DFT results

Calculations on Cd replacing Ga (site 1 of 2) in monoclinic ordered Ga$_{0.25}$Al$_{0.75}$N (space group Cm, No. 8) (1 of 4 replaced) with LAK (remark: doubtful: it includes the strain energy of another functional's geometry) yield a substitution energy E$_{sub}$ of 4.36 eV.
Calculations on orthorhombic Si$_{2}$CGe (space group Pmn2$_{1}$, No. 31) with PBE yield an average DOS within approximately ±0.2 eV of the Fermi level of 0.177 states/eV per atom.
Calculations on a (11$\bar{2}$0) slab of rhombohedral lanthanum aluminum oxide (space group R$\bar{3}$c, No. 167) (10.8 Å thick) with PBE yield an average nearest-neighbor distance ⟨d$_{NN}$⟩ of 1.985 Å, a geometric slab thickness excluding atomic radii of 10.12 Å and a minimum distance between any two atoms of 1.825 Å.
Calculations on a neutral Si-site vacancy (site 7 of 15) in monoclinic ordered Ge$_{0.0625}$Si$_{0.9375}$ (space group Cm, No. 8) (in the silicon-rich limit, using a cell of 48 atoms) with r2SCAN (remark: doubtful) yield an energy of formation of 3.05 eV.
Calculations on a (100) slab of tetragonal ordered In$_{0.8}$Ga$_{0.2}$Sb (space group I$\bar{4}$m2, No. 119) (9.3 Å thick) with r²SCAN+D3(BJ)-ATM (remark: doubtful: it includes the strain energy of another functional's geometry) yield a surface energy of 0.55 J/m2.
With r2SCAN, we obtain for a (0001) slab of magnesium metagermanate ilmenite (4.6 Å thick) an electron affinity χ of 1.32 eV.
Calculations on a (110) slab of cubic HfFeSe (space group F$\bar{4}$3m, No. 216) (6.1 Å thick) with PBEsol (remark: doubtful) yield a DOS(E$_{F}$) of 0.370 states/eV per atom.
Calculations on a sheet of monoclinic ordered WS$_{0.5}$Se$_{1.5}$ (space group C2/m, No. 12) (number of layers: 2) with HSE06@PBE yield a calculated E$_{g}$ of 1.76 eV.
With PET-MAD-S 1.6 (machine-learned potential), we obtain for monoclinic ordered HfSi$_{0.5}$Sn$_{0.5}$ (space group P2$_{1}$/m, No. 11) an atomic volume of 19.7 Å^3/atom.
Calculations on a neutral Si-on-Sn antisite in tetragonal ordered Si$_{0.75}$Sn$_{0.25}$ (space group P$\bar{4}$m2, No. 115) (32-atom supercell at +1.6% equibiaxial strain parallel to (001), Si-rich growth conditions) with r2SCAN yield an energy of formation of 0.37 eV.
Calculations on a (110) slab of half-Heusler ScPdSb (8.9 Å thick) with PBEsol yield an ionization potential (IP) of 3.88 eV.
Calculations on a (110) slab of chalcopyrite AGS (space group I$\bar{4}$2d, No. 122) (8.2 Å thick) with PBEsol yield an ionization potential (IP) of 6.00 eV.
Experiment gives NaCl (Fm-3m) a longitudinal speed of sound of 4.666 km/s (isotropic speed), a transverse speed of sound of 2.58 km/s (298 K, isotropic medium value) and a Debye temperature of 281 K (representative value). With PBE, we obtain for rock salt NaCl (space group Fm$\bar{3}$m, No. 225) a longitudinal sound velocity v$_{l}$ (polycrystalline) of 4.536 km s⁻¹, a v$_{t}$ (polycrystal) of 2.612 km s⁻¹ and an elastic Debye temperature θ$_{D}$ of 304.1 K.
Calculations on orthorhombic Ag$_{5}$CuSn$_{2}$ (space group Pmm2, No. 25) with PBEsol yield a length of lattice vector a of 4.712 Å, a length of lattice vector b of 5.822 Å and a unit cell dimension c of 5.099 Å.
Calculations on a sheet of trigonal Sn$_{3}$SiGeC$_{3}$ (space group P3m1, No. 156) (1L) with rev-vdW-DF2 yield an average nearest-neighbor distance ⟨d$_{NN}$⟩ of 2.041 Å, a thickness between the outermost atoms of 11.51 Å and a length of lattice vector a of 3.270 Å.
Measurements on SrF2 (Fm-3m) find an ionisation energy of 10.96 eV (printed as work function, Fermi energy plus half the gap). With WC, we obtain for a (311) slab of cubic strontium difluoride (10.4 Å thick) an ionization potential (IP) of 6.62 eV.